DFT results

Calculations on indium monotelluride-II (under uniaxial strain of -3% in the [111] direction) with DFT-PBEsol (remark: without LO-TO splitting) yield an ω_max(Γ) of 93 cm-1.
With PET-OMAD-S (machine-learned potential), we obtain for ordered Cd0.2Zn0.8S0.6Te0.4 (R3m, no. 160) (+0.75% biaxial strain parallel to (11-20)) (remark: without LO-TO splitting) an ω_max(Γ) of 321 cm-1.
Calculations on N2Te (Fd-3m, no. 227) (fixed WN2 cell) with DFT (r2SCAN) (remark: without LO-TO splitting) yield an ω_max(Γ) of 1189 cm-1.
With DFT (r2SCAN), we obtain for SnGeN2 (I-42d) (remark: without LO-TO splitting) an ω_max(Γ) of 798 cm-1.
With DFT (r2SCAN), we obtain for As2CaMn2 (P-3m1, no. 164) (remark: not the ground state; without LO-TO splitting) an ω_max(Γ) of 209 cm-1.
Calculations on ordered Mg2Si0.5Ge0.5O4 (F-43m, no. 216) with DFT-PBEsol (remark: without LO-TO splitting) yield an ω_max(Γ) of 779 cm-1.
As measured, In0.5Ga0.5P (alloy, F-43m) has a highest zone-centre phonon of 372 cm⁻¹ (infrared transmission). With DFT-PBEsol, we obtain for ordered In0.5Ga0.5P (P3m1, no. 156) (remark: without LO-TO splitting) an ω_max(Γ) of 353 cm-1.
With DFT (r2SCAN), we obtain for Ag2LiSi (Fm-3m, no. 225) (remark: without LO-TO splitting) an ω_max(Γ) of 335 cm-1.